Computed values

At the DFT (r2SCAN) level, tetragonal terbium pyrogermanate (Tb2Ge2O7) in P41212 shows a volume per atom of 13.2 A^3/atom. Experiment gives Tb2Ge2O7 (P41212) a volume of 13.32 Å³/atom (diffraction).
At the DFT (r2SCAN) level, rhombohedral Ag2AlGaY4 in R-3m shows a volume per atom of 23.8 A^3/atom.
At the r²SCAN+U+rVV10 level, orthorhombic Br5Cs2LiMn in Cmc21 shows a volume per atom of 34.1 A^3/atom.
At the DFT (r2SCAN) level, trigonal N2Pb3Sr9 in P-3m1 shows a volume per atom of 31.8 A^3/atom.
According to DFT (r2SCAN), YPd6Si4 in P-6m2 has a volume per atom of 15.3 A^3/atom.
According to DFT (r2SCAN), trigonal CsF6KRe in P-31c has a volume per atom of 22.5 A^3/atom.
At the r²SCAN+U level, Ag2Co2F7 in I41/amd shows a volume per atom of 12.9 A^3/atom.
At the DFT (r2SCAN) level, tetragonal Cu2S4TiZn in I-42m shows a volume per atom of 18.8 A^3/atom.
According to DFT (r2SCAN), CmPtP in P-6m2 has a volume per atom of 19.8 A^3/atom.
At the DFT (r2SCAN) level, orthorhombic Ir3TaZr2 in Immm shows a volume per atom of 17.9 A^3/atom.
At the DFT (r2SCAN) level, hexagonal AlC2InNb4 in P-6m2 shows a volume per atom of 15.2 A^3/atom.
At the DFT (r2SCAN) level, Bi2CdIrO8 in Cmmm shows a volume per atom of 13.4 A^3/atom.
At the DFT (r2SCAN) level, rhombohedral PS12Zr7 in R-3 shows a volume per atom of 22.9 A^3/atom.
According to DFT (r2SCAN), SrZr(AsO4)2 in P-3m1 has a volume per atom of 15.2 A^3/atom.
According to DFT (r2SCAN), orthorhombic Au9Ga2Sr3 in Immm has a volume per atom of 22.0 A^3/atom.
At the DFT (r2SCAN) level, tetragonal AgIn3Sr2Zn4 in P-4m2 shows a volume per atom of 23.3 A^3/atom.
At the DFT (r2SCAN) level, orthorhombic In6Sr5Y in Immm shows a volume per atom of 32.0 A^3/atom.
According to r²SCAN+rVV10, monoclinic MnS3SbTl in P21/m has a volume per atom of 26.5 A^3/atom.
At the DFT (r2SCAN) level, rhombohedral Co6Fe2NiY3 in R-3m shows a volume per atom of 14.8 A^3/atom.
According to DFT (r2SCAN), A-type praseodymium sesquioxide has a volume per atom of 16.0 A^3/atom. Experiment gives Pr2O3 (P321) a volume of 15.40 Å³/atom (diffraction).
At the DFT (r2SCAN) level, PuPt5 in F-43m shows a volume per atom of 17.5 A^3/atom.
According to r²SCAN+U, monoclinic CeF6V in C2/m has a volume per atom of 18.1 A^3/atom.
According to r²SCAN+rVV10, monoclinic MgPa2Rb2Se6 in C2/m has a volume per atom of 32.7 A^3/atom.
According to r²SCAN+rVV10, monoclinic ordered Ba0.5Sr0.5Bi2 in Pm has a volume per atom of 35.7 A^3/atom.
According to r²SCAN+U, Rb3Ce(PO4)2 in P-3m1 has a volume per atom of 17.1 A^3/atom.
According to DFT (r2SCAN), Ba3RhAg in P21/m has a volume per atom of 39.9 A^3/atom.
According to DFT (r2SCAN), cubic silicon dioxide (SiO2) in P213 has a volume per atom of 14.9 A^3/atom. In experiments on it, the volume is 15.29 Å³/atom (diffraction).
According to DFT (r2SCAN), clinokurchatovite (B2CaMgO5) has a volume per atom of 10.2 A^3/atom. Experiment gives it a volume of 10.32 Å³/atom (diffraction).
At the r²SCAN+rVV10 level, orthorhombic CoCrCs2Se4 in Fddd shows a volume per atom of 31.9 A^3/atom.
According to DFT (r2SCAN), NiInZrS3 in P21/m has a volume per atom of 21.4 A^3/atom.
At the r²SCAN+rVV10 level, monoclinic C15H20O3 in Cc shows a volume per atom of 8.0 A^3/atom.
At the DFT (r2SCAN) level, monoclinic AmCaO6Sr2 in P21/c shows a volume per atom of 15.0 A^3/atom.